DFT results

rVV10 run on CH4 in #15, under an applied pressure of 2 GPa finished: volume per atom = 7.0 Å³ per atom
r2SCAN+D3(BJ) run on VMgI4 in #166, +3.6% [11-20] uniaxial strain finished: volume per atom = 34.0 Å³ per atom
r2SCAN run on Co5AlIn2 in I4/mmm finished: volume per atom = 13.3 Å³ per atom
PET-MAD-S 1.6 (machine-learned potential) run on InAgSe2O8 in #12 finished: volume per atom = 14.6 Å³ per atom
MACE-MPA-0 (machine-learned potential) run on Zn2AlMo3V6 in #71 finished: volume per atom = 13.9 Å³ per atom
PBEsol run on Al3GaPAs3 in #38, (001) biaxial strain, ε = +1.5% finished: volume per atom = 22.5 Å³ per atom
HSE12s run on AlIr2HfCa in #119 finished: volume per atom = 19.9 Å³ per atom
HSE06 run on Ga4InSb5 in #160, (0001) biaxial strain, ε = +1.2% finished: volume per atom = 30.7 Å³ per atom
PBEsol run on reidite-type HfSiO4, (110) biaxial strain, ε = +2.4% finished: volume per atom = 10.0 Å³ per atom [measured: unstrained HfSiO4 (I41/amd): volume = 10.73 Å³/atom (diffraction)]
vdW-DF3-opt2 run on Ti4WRu3 in P4/mmm finished: volume per atom = 14.7 Å³ per atom
PET-OMat-S (machine-learned potential) run on GaIn4As3Sb2 in R3m finished: volume per atom = 31.1 Å³ per atom
BEEF-vdW run on Pt3Ir5 in #123 finished: volume per atom = 15.1 Å³ per atom